DFT results

V4Ta2O9 [P-3c1, No. 165]; r2SCAN+U; volume: 11 Å³/atom
NaScS2 [R-3m]; r2SCAN; volume: 20 Å³/atom
Ge2WO6 [Cc]; r2SCANh; volume: 12 Å³/atom
GaAlSb2 [I-42d]; r2SCAN+rVV10; volume: 29 Å³/atom
ordered Mg0.25Zn0.75Au [P4/mmm, No. 123]; r2SCAN; volume: 16 Å³/atom
CdZnTeBr2 [Imm2]; r2SCAN; volume: 32 Å³/atom
ZnSe2O5 [Pbcn]; r2SCAN+rVV10; volume: 13 Å³/atom
Zn2HgSbI3 [Pmm2, No. 25]; r2SCAN+rVV10; volume: 35 Å³/atom
OsRuRe8 [Amm2, No. 38]; r2SCAN; volume: 15 Å³/atom
NaSrHgBi [P42/mmc]; r2SCAN+rVV10; volume: 30 Å³/atom
wurtzite AlAs [P63mc]; HSE06; volume: 23 Å³/atom [expt.: AlAs (F-43m): volume 22.67 Å³/atom (diffraction)]
NbTiCrO6 [P3, No. 143]; r2SCAN; volume: 10 Å³/atom
WMgCaBaN4 [P21/c, No. 14]; r2SCAN; volume: 16 Å³/atom
V2HoK3O8 [P-3m1, No. 164]; r2SCAN; volume: 16 Å³/atom [expt.: volume 16.03 Å³/atom (293 K, diffraction)]
ordered Hf0.5Zr0.5O2 [I-4m2, No. 119]; r2SCAN; volume: 14 Å³/atom
La12Sc7Ga12SbO48 [R-3]; r2SCAN; volume: 13 Å³/atom